When FeBi2O6 (Pnnm) (at 10 GPa) is calculated with DFT (r2SCAN), the cell volume per atom is 12.7 Å3/atom.
We ran DFT (r2SCAN) on SrSnO$_3$ (P6$_3$mc, No. 186) (at 15 GPa) and found that its cell volume per atom is 13.3 Å3/atom. In experiments on SrSnO3 (Pnma) at ambient pressure, the volume is 13.07 Å³/atom (diffraction).
When AuZn$_5$ (Amm2, No. 38) is calculated with DFT (r2SCAN), the cell volume per atom is 14.7 Å3/atom.
We ran SevenNet-l3i5 (machine-learned potential) on PbSe (Pm$\bar{3}$m, No. 221) and found that its cell volume per atom is 26.9 Å3/atom. In the lab, PbSe (Fm-3m) shows a volume of 28.71 Å³/atom (diffraction).